First-principles data

BaFeO3 (Pm-3m), lattice parameters set to SrFeO3 values; PBEsol; net magnetic moment: 0.69 μB/atom; vs measured: unstrained BaFeO3 (cubic perovskite, Pm-3m): saturation moment per atom = 0.7 μB (powder, in a saturating field, magnetisation)
In2GaP3 (I-4m2); GW (G0W0@PBE); computed smallest direct gap: 1.502 eV
C6Si5Sn (P3m1), at p = 4.5 GPa; PBEsol (remark: without LO-TO splitting); highest zone-center phonon frequency: 956 cm-1
ordered TiSi0.75Ge0.25 (P2/m), -0.5% equibiaxial strain in (001); PBE; density of states within about 0.2 eV of the Fermi level: 0.544 states/eV per atom; energy relative to the unstrained cell: 0.592 meV/atom; mean in-plane stress, positive in tension: -0.845 GPa
ordered WSe1.5Te0.5 (P3m1); GW (G0W0@PBE); computed band gap: 1.21 eV
Al4Sb3As (P3m1); PBE; shear modulus (Hill average): 29.68 GPa; Young's modulus (Hill average): 74.86 GPa; elastic constant C11: 94.93 GPa; elastic constant C12: 34.23 GPa; elastic constant C13: 25.08 GPa
HfO8Ta3 (R-3); SevenNet-0 (machine-learned potential); volume: 11.3 Å³/atom
KLaO4Ti (P4/nmm), ε_biax = +1.6% in the (001) plane, all other strains zero; LDA; mean electron effective mass: 0.79 m_e
Al4InN6Y (P3m1); LDA; computed band gap: 1.62 eV
Ge11Si (P3m1); GFN1-xTB (tight binding); bulk modulus: 70 GPa
L10 FePd, at p = 10 GPa; PBEsol; net magnetic moment: 1.59 μB/atom; vs measured: Fe0.5Pd0.5 (alloy, Fm-3m) at ambient pressure: saturation moment per atom = 1.586 μB
galena (PbS) (Fm-3m); AM05; computed smallest direct gap: 0.426 eV; vs measured: smallest direct gap = 0.41 eV (rocksalt, 300 K)
MnSi3Sr2 (Pnnm); PBE; net magnetic moment: 0.00 μB/atom
rock-salt AgCl (Fm-3m), +1.5% uniaxial strain along [001]; r2SCAN; static dielectric constant: 11.4; vs measured: unstrained AgCl (Fm-3m): static permittivity = 11.15 (298 K)
ordered Ge0.375Si0.625 (Amm2), +1% equibiaxial strain in (100); PBE; hole mass (harmonic mean over directions): 0.143 m_e; energy relative to the unstrained cell: 2.411 meV/atom; mean in-plane stress, positive in tension: 1.762 GPa
PtNiGeSi (Pm); PBE; volume: 14.6 Å³/atom
Ag2O3 (Pn-3m); PBE; density of states within about 0.2 eV of the Fermi level: 0.752 states/eV per atom
D0c AlPt3; PBEsol; density: 17.47 g/cm³; mean distance to the nearest neighbour: 2.618 Å; lattice constant a: 5.456 Å; lattice constant c: 7.819 Å; shortest distance from Pt to another atom: 2.581 Å; vs measured: AlPt3 (phase not stated): density = 17.453 g/cm³ (X-ray)
Hf5S6Se4 (P3m1), -2% biaxial strain in the (0001) plane; PBE+D3(BJ); volume: 21.9 Å³/atom
4H-CSi, +3% equibiaxial strain in (0001); PBE; energy relative to the unstrained cell: 31.78 meV/atom; mean in-plane stress, positive in tension: 15.30 GPa
CrSe2 (P6_3/mmc); MACE-MPA-0 (machine-learned potential) (remark: doubtful: it includes the strain energy of another functional's geometry); formation energy: -0.41 eV/atom
HfWSiPd (Pmmm), at 10 GPa; PBE; density of states within about 0.2 eV of the Fermi level: 0.529 states/eV per atom
FePt (Pm-3m); PBE (remark: not the ground state); net magnetic moment: 1.72 μB/atom; vs measured: FePt (P4/mmm): saturation moment per atom = 1.7 μB (magnetization)
ordered YIn0.5Ga0.5Se3 (P-6m2); MACE-MPA-0+D3(BJ) (machine-learned potential); volume: 27.2 Å³/atom
Nb2O8TiV (Cm); PBEsol; shortest distance from V to its first shell of neighbours: 1.849 Å; longest distance from V to its first shell of neighbours: 2.186 Å
ordered Mg0.375Zn0.625Te (Pmm2), ordered Pmm2 structure with 58% unlike-atom pairs; PBEsol; energy relative to the Pmm2 order with 54% unlike pairs: -2.262 meV/atom
hcp Hf (P63/mmc); LDA; density of states within about 0.2 eV of the Fermi level: 0.837 states/eV per atom; mean Fermi velocity: 3.824 10⁵ m/s
C3Nb2Ta (Amm2); SevenNet-l3i5 (machine-learned potential); volume: 11.7 Å³/atom
MoTa (Pm-3m), +0.5% equibiaxial strain in (111); SevenNet-l3i5 (machine-learned potential) (remark: without LO-TO splitting); highest zone-center phonon frequency: 160 cm-1
ordered Ga0.5Al0.5Bi (P-4m2), -2% [001] uniaxial strain; LDA; lowest optical phonon at the zone centre (negative if imaginary): 34.05 cm⁻¹
ilmenite-type CdO3Ti; LDA; static dielectric constant: 20.7; vs measured: static permittivity = 20 (powder, along c, infrared reflectance)
ordered W0.5Mo0.5Se2 (P-6m2), +2.4% equibiaxial strain in (0001); PBE+D3(BJ); lattice constant a: 3.358 Å; lattice constant c: 12.64 Å; density: 8.012 g/cm³; mean distance to the nearest neighbour: 2.548 Å; shortest distance from Se to its first shell of neighbours: 2.544 Å; longest distance from Se to its first shell of neighbours: 2.551 Å